Computed values

Crystal; Symmetry; Theory; Unit-cell parameter a [Å]; Lattice parameter c [Å]; experiment
MnPt; P4/mmm; OFR2; 2.781; 3.663; a = 2.827, c = 3.669 Å (diffraction)